{"formula": "TiTaCo₂Al₈", "sg": "Imm2", "case": "+3% equibiaxial strain in (001), other strain components zero", "xc": "PBEsol", "density of states within about 0.4 eV of the Fermi level [states/eV per atom]": 0.704, "spin polarisation near the Fermi level [%]": 1.09, "largest spin moment on one atom [μB]": 0.266, "mean in-plane stress, positive in tension [GPa]": 7.736}
{"formula": "RuCo₂NiSi₈", "sg": "P4/mmm", "xc": "LDA (VWN)", "density of states within about 0.4 eV of the Fermi level [states/eV per atom]": 0.344}
{"formula": "Mo₂Pd₃", "sg": "Cmcm", "xc": "rVV10", "remark": "doubtful: the average over energy may be far from the value at the Fermi level itself, and can even change the other way", "density of states within about 0.4 eV of the Fermi level [states/eV per atom]": 0.829}
{"formula": "GeSi₆C₆Sn", "sg": "R3m", "case": "+2% uniaxial deformation along [11-20]", "xc": "r2SCAN", "density of states within about 0.4 eV of the Fermi level [states/eV per atom]": 0.107}
{"formula": "NbWMo2Se8", "sg": "P3m1", "case": "at 8 GPa", "xc": "LDA", "density of states within about 0.4 eV of the Fermi level [states/eV per atom]": 0.211}
{"formula": "W₂NbCrN₄", "sg": "P3m1", "xc": "PBEsol", "density of states within about 0.4 eV of the Fermi level [states/eV per atom]": 0.474}
{"formula": "MnFeAs", "sg": "P4/nmm", "case": "+0.5% biaxial strain in the (001) plane", "xc": "PBE", "density of states within about 0.4 eV of the Fermi level [states/eV per atom]": 0.746, "largest spin moment on one atom [μB]": 3.104, "measured": "unstrained MnFeAs (tetragonal, P4/nmm): ordered moment 3.6 μB (for Mn, 290 K)"}
{"formula": "SnCoO₂", "sg": "Pmmm", "xc": "RPBE", "remark": "doubtful", "density of states within about 0.4 eV of the Fermi level [states/eV per atom]": 0.654}
{"formula": "Fe₂Pt₃", "sg": "R-3m", "case": "NSP calculation", "xc": "PW91", "density of states within about 0.4 eV of the Fermi level [states/eV per atom]": 1.469}
{"formula": "Nb₂WMoS₈", "sg": "Pmm2", "case": "+3% uniaxial deformation along [100]", "xc": "optB88-vdW", "remark": "doubtful", "density of states within about 0.4 eV of the Fermi level [states/eV per atom]": 0.445}
{"formula": "CuAlSb₄O₁₂", "sg": "P2/m", "xc": "r2SCAN", "remark": "doubtful", "density of states within about 0.4 eV of the Fermi level [states/eV per atom]": 0.101, "spin polarisation near the Fermi level [%]": -65.67}
{"formula": "Nb₄SSe₇", "sg": "P3m1", "xc": "GFN1-xTB (tight binding)", "density of states within about 0.4 eV of the Fermi level [states/eV per atom]": 1.057}
{"formula": "WS3", "sg": "P6/mmm", "xc": "PBEsol", "density of states within about 0.4 eV of the Fermi level [states/eV per atom]": 0.519, "shear modulus (Hill average) [GPa]": 41.70, "Young's modulus (Hill average) [GPa]": 106.3, "elastic constant C11 [GPa]": 163.5, "elastic constant C12 [GPa]": 38.36, "elastic constant C13 [GPa]": 22.12}
{"formula": "orthorhombic NiGe", "xc": "PBE", "density of states within about 0.4 eV of the Fermi level [states/eV per atom]": 0.314}
{"formula": "WIrO₄", "sg": "Pmmm", "xc": "PBE", "density of states within about 0.4 eV of the Fermi level [states/eV per atom]": 0.476}
{"formula": "Ni₃Al₇", "sg": "Im-3m", "case": "fixed Pt₃Al₇ cell", "xc": "PBE", "remark": "doubtful", "density of states within about 0.4 eV of the Fermi level [states/eV per atom]": 0.287}
{"formula": "HfTaNb₂N₄", "sg": "P3m1", "case": "P3m1 site ordering, fraction of unlike pairs = 20%", "xc": "PBEsol", "density of states within about 0.4 eV of the Fermi level [states/eV per atom]": 0.242}
{"formula": "RbAgCuBr₄", "sg": "P4/nmm", "xc": "PBE", "density of states within about 0.4 eV of the Fermi level [states/eV per atom]": 0.219}
{"formula": "ZrMoIr₂Si₂", "sg": "Pmc2₁", "case": "at 8 GPa", "xc": "r2SCAN", "density of states within about 0.4 eV of the Fermi level [states/eV per atom]": 0.413}
{"formula": "TiSn₃S₄Se₄", "sg": "C2/m", "case": "+1% isotropic strain within the (010) plane", "xc": "PBEsol", "density of states within about 0.4 eV of the Fermi level [states/eV per atom]": 0.308, "energy relative to the unstrained cell [meV/atom]": 1.018, "mean in-plane stress, positive in tension [GPa]": 0.692}
{"formula": "RuCoNi2Si8", "sg": "Cm", "case": "+3% uniaxial strain along [100], other dimensions held", "xc": "r2SCAN", "density of states within about 0.4 eV of the Fermi level [states/eV per atom]": 0.271}
{"formula": "RuCo4Si10", "sg": "I4/mmm", "case": "-2% biaxial strain in the (001) plane", "xc": "PBE", "density of states within about 0.4 eV of the Fermi level [states/eV per atom]": 0.393, "energy relative to the unstrained cell [meV/atom]": 5.261, "mean in-plane stress, positive in tension [GPa]": -3.224}
{"formula": "NiFe", "sg": "Imma", "xc": "RPBE", "density of states within about 0.4 eV of the Fermi level [states/eV per atom]": 0.846, "spin polarisation near the Fermi level [%]": -52.11, "largest spin moment on one atom [μB]": 2.709, "measured": "NiFe (alloy, Fm-3m): ordered moment 2.6 μB (for Fe, neutron diffuse scattering)"}
{"formula": "WTa3Se4Te4", "sg": "P3m1", "case": "+1.5% uniaxial strain along [0001]", "xc": "LAK", "remark": "doubtful", "density of states within about 0.4 eV of the Fermi level [states/eV per atom]": 0.530}
{"formula": "NbW₂MoSe₈", "sg": "P-6m2", "case": "fixed NbW₂MoS₈ cell", "xc": "r²SCAN+rVV10", "density of states within about 0.4 eV of the Fermi level [states/eV per atom]": 0.211}
{"formula": "TiTaCo₈Cu₂", "sg": "R3m", "case": "-2% uniaxial deformation along [0001]", "xc": "PBEsol", "density of states within about 0.4 eV of the Fermi level [states/eV per atom]": 1.243, "spin polarisation near the Fermi level [%]": -47.04, "largest spin moment on one atom [μB]": 1.040, "energy relative to the unstrained cell [meV/atom]": 4.018, "uniaxial stress, positive in tension [GPa]": -5.616}
{"formula": "GeSSe", "sg": "C2", "xc": "revPBE+D3", "remark": "doubtful", "density of states within about 0.4 eV of the Fermi level [states/eV per atom]": 0.205}
{"formula": "HfW₃Mo₂N₆", "sg": "P-3m1", "xc": "PBE", "density of states within about 0.4 eV of the Fermi level [states/eV per atom]": 0.391}
{"formula": "Mn₂BiCl", "sg": "P4mm", "xc": "RPBE", "remark": "doubtful", "density of states within about 0.4 eV of the Fermi level [states/eV per atom]": 0.611}
{"formula": "NbMo₂N₃", "sg": "P-6m2", "case": "-1% isotropic strain within the (10-10) plane", "xc": "r2SCAN", "density of states within about 0.4 eV of the Fermi level [states/eV per atom]": 0.415, "energy relative to the unstrained cell [meV/atom]": 4.429, "mean in-plane stress, positive in tension [GPa]": -6.927}
{"formula": "MnPd₂Sb", "sg": "P4/mmm", "case": "opposite spins on successive (100) layers", "xc": "PW91", "density of states within about 0.4 eV of the Fermi level [states/eV per atom]": 0.599, "largest spin moment on one atom [μB]": 3.979, "measured": "MnPd2Sb (Fm-3m): ordered moment 4.4 μB (for Mn, magnetic and neutron diffraction study)"}
{"formula": "tetragonal La2CoO4", "sg": "I4/mmm", "case": "spins ferromagnetic", "xc": "PBEsol", "remark": "doubtful: the average over energy may be far from the value at the Fermi level itself, and can even change the other way", "density of states within about 0.4 eV of the Fermi level [states/eV per atom]": 0.328}